1. Sc$_3$Hf$_2$NbIr$_6$ in No. 65: MACE-MPA-0 (machine-learned potential) Hill shear modulus 60.36 GPa, Hill-averaged Young's modulus 162.9 GPa, Poisson's ratio from the Hill-averaged bulk and shear moduli 0.349, aggregate compressional wave velocity V$_P$ 4.287 km/s, polycrystalline transverse sound velocity 2.062 km/s, Debye temperature derived from elastic moduli 268.7 K
2. monoclinic BaFeSeO₆ in C2, parallel spin configuration: GGA-PBEsol net magnetic moment μ 0.2 Bohr magnetons per atom
3. Fe6GaMg in P4/mmm: HSE12s (remark: doubtful: it relaxed to a cell whose proportions differ from the given one's by over 8%) mean atomic volume 14 Å3/atom
4. KLaSn$_2$O$_6$ in No. 123, uniaxially strained by -2.4% along [100]: r²SCAN electron band mass 0.24 mₑ
5. ScPt$_2$Co in No. 123: GGA-PBEsol ρ 14.13 g/cm³, ⟨d$_{NN}$⟩ 2.730 angstrom, lattice parameter a 3.895 angstrom, lattice parameter c 3.827 angstrom, average Pt-site bond length (12 nearest neighbors) 2.738 angstrom
6. indium monosulfide in No. 58: TASK electron band mass 0.54 mₑ; vs expt.: electron mass = 0.4 m_e (orthorhombic)
7. MgTe in F-43m: GGA-PBEsol mean atomic volume 33 Å3/atom; vs expt.: MgTe (P63mc): volume = 33.00 Å³/atom (diffraction)
8. Hf$_2$SnSSe$_5$ in No. 156, -2% (0001) biaxial strain: MGGAC hole conductivity effective mass (directional harmonic mean) 0.317 mₑ
9. Li2InScSSe3 in P1, on the lattice of Li2InAlSSe3: r²SCAN computed VBM–CBM gap 2.7 eV
10. BaYCu$_2$Pb$_2$ in No. 164: revTPSS electronic DOS in a window of about ±0.2 eV centered on the Fermi energy 0.482 states/eV per atom
11. CaMo$_2$O$_4$ in No. 141: GGA-PBEsol mean atomic volume 11 Å3/atom
12. BaCa$_2$Zn$_2$MgCd in No. 160: GGA-PBEsol (remark: without LO-TO splitting) highest-frequency Γ mode without LO–TO splitting 231 cm⁻¹
13. AgNiI$_4$ in No. 5: PBEsol+DMFT largest lasting magnetic moment of any d shell in the paramagnetic regime 0.460 μB, largest instantaneous d-shell magnetic moment 1.052 μB, quasi-particle mass in units of the bare band mass 1.400
14. ZrC$_{12}$ in No. 225, in the unit cell of ZrB$_{12}$: HSE electronic DOS in a window of about ±0.4 eV centered on the Fermi energy 0.369 states/eV per atom
15. C$_6$HF$_5$O in No. 9, uniaxially strained by -2% along [100]: r2SCAN+D3(BJ)-ATM computed direct band gap 3.333 eV
16. Pb$_2$GeSiP$_4$ in No. 82: r²SCAN lattice parameter a 6.733 angstrom, lattice parameter c 8.204 angstrom, ρ 5.706 g/cm³, ⟨d$_{NN}$⟩ 2.431 angstrom
17. Ni3SbI3 in Pm, on the lattice of Zn3SbI3: HSE (remark: doubtful) net magnetic moment μ 0.3 Bohr magnetons per atom
18. Ca6Tl2O in Fm-3m: AM05 (remark: doubtful: it includes the strain energy of another functional's geometry) formation energy from the elements -0.9 eV per atom
19. C12H8O4S4 in C2221, +1.2% biaxial strain in the (001) plane: sX-LDA computed direct band gap 2.108 eV
20. Cs$_2$NaYbCl$_6$ in No. 225, +2.4% (001) biaxial strain: r²SCAN (remark: 4f levels left out) mean in-plane stress (negative in compression) 1.028 GPa
21. RuSn$_2$ in No. 225: HSE elastic stiffness c44 28.25 GPa, Poisson's ratio from the Hill-averaged bulk and shear moduli 0.389, aggregate compressional wave velocity V$_P$ 4.269 km/s, polycrystalline transverse sound velocity 1.819 km/s, Debye temperature derived from elastic moduli 222.3 K
22. CuAgAl$_2$S$_2$Te$_2$ in No. 5, P1 ordered phase, 50% dissimilar pairs: GGA-PBEsol (remark: doubtful) hole conductivity effective mass (directional harmonic mean) 0.481 mₑ
23. Fe7Ni in Fm-3m: SevenNet-l3i5 (machine-learned potential) (remark: not the ground state) mean atomic volume 12 Å3/atom
24. Ru$_3$IrGa$_4$ in No. 166: rMS-RPBEl computed VBM–CBM gap 0.0 eV